Within DFT (PBEsol), Zr2CP (P-3m1) is found to have a formation energy of -1.02 eV per atom.

Al (aluminum) (Fm-3m) (-2% [001] uniaxial strain) was studied in DFT (PBEsol) (remark: doubtful), where its energy relative to the unstrained cell equals 2.870 meV/atom.

Within PET-OMat-S (machine-learned potential), Ni3S2 (nickel subsulfide) (R32) is found to have a formation energy of -0.36 eV per atom. Experimentally, it has a formation enthalpy of -47.5 kcal/mol (298 K, H2-H2S equilibrium).

β-lithium antimonide (-0.8% [110] uniaxial strain) was studied in MACE-MPA-0 (machine-learned potential), where its volume equals 17.5 Å³ per atom. Measurements on unstrained Li3Sb (Fm-3m) find a volume of 17.64 Å³/atom (diffraction).